## Ba-Zn-Ag-Al compound Ba4Zn2AgAl [No. 25]
PET-OMat-S (machine-learned potential) results
volume per atom: 36.7 Å³ per atom

## BaInGa2Ge [C2]
MACE-MPA-0 (machine-learned potential) results
remark: doubtful: it relaxed to a cell whose proportions differ from the given one's by over 8%
volume per atom: 25.6 Å³ per atom

## Co-Ni-In compound Co4NiIn5 [No. 123]
MACE-MPA-0 (machine-learned potential) results
volume per atom: 15.3 Å³ per atom

## Nb-Ru-Co compound Nb2RuCo3 [No. 166]
GGA-PBEsol results
volume per atom: 12.9 Å³ per atom

## In4TeSe2S [Pm]
PET-OMAD-S+D3(BJ) (machine-learned potential) results
volume per atom: 28.3 Å³ per atom

## AmOCl [P4/nmm]
r²SCAN results
volume per atom: 18.3 Å³ per atom
experiment: volume 18.08 Å³/atom (diffraction)

## ZrIr2Si (zirconium iridium silicide) [No. 63]
PET-MAD-S 1.6 (machine-learned potential) results
volume per atom: 15.5 Å³ per atom

## SrMg5S6 (strontium magnesium sulfide) [No. 12]
HSE results
volume per atom: 19.1 Å³ per atom

## ordered Hf0.5Zr0.5Ag [No. 35]
GGA-PBEsol results
volume per atom: 19.1 Å³ per atom

## Ag3AuCd2O8 (silver gold cadmium oxide) [No. 2]
GGA-PBEsol results
volume per atom: 12.4 Å³ per atom

## Cu8Au [Immm]
r²SCAN results
volume per atom: 12.3 Å³ per atom

## Sn7SiC4Ge4 [Cm]
PET-MAD-S 1.6 (machine-learned potential) results
volume per atom: 20.8 Å³ per atom

## Fe-Co compound Fe7Co [No. 139]
MACE-MPA-0 (machine-learned potential) results
volume per atom: 11.8 Å³ per atom

## Y-Rh-In compound Y2Rh2In [No. 71]
r²SCAN results
volume per atom: 21.3 Å³ per atom

## Ti6Al2O (titanium aluminum oxide) [No. 164]
SevenNet-0 (machine-learned potential) results
volume per atom: 15.1 Å³ per atom

## fluorite calcium fluoride
DFT-LDA results
volume per atom: 12.9 Å³ per atom
experiment: volume 13.59 Å³/atom (298 K, diffraction)

## Al3GaTe2Se2 [Cm]
PET-MAD-S 1.6+D3(BJ) (machine-learned potential) results
volume per atom: 27.8 Å³ per atom

## Y-Ga-Sn compound Y6GaSn2 [No. 189]
r²SCAN results
volume per atom: 28.4 Å³ per atom

## Al2GeO5 [No. 63]
MACE-MPA-0+D3(BJ) (machine-learned potential) results
volume per atom: 10.0 Å³ per atom

## Y-Pt-Ag compound YPtAg [No. 63]
r²SCAN results
volume per atom: 20.4 Å³ per atom

## KIBr2 [No. 166]
GGA-PBEsol results
volume per atom: 48.1 Å³ per atom

## cadmium oxide (CdO) [No. 223]
MACE-MPA-0 (machine-learned potential) results
volume per atom: 21.0 Å³ per atom
experiment: CdO (Fm-3m): volume 12.94 Å³/atom (diffraction)

## rhombohedral trinickel diselenide
r²SCAN results
volume per atom: 14.9 Å³ per atom
experiment: volume 15.21 Å³/atom (diffraction)

## SrAu2AgGe (strontium gold silver germanide) [No. 44]
r²SCAN results
volume per atom: 22.2 Å³ per atom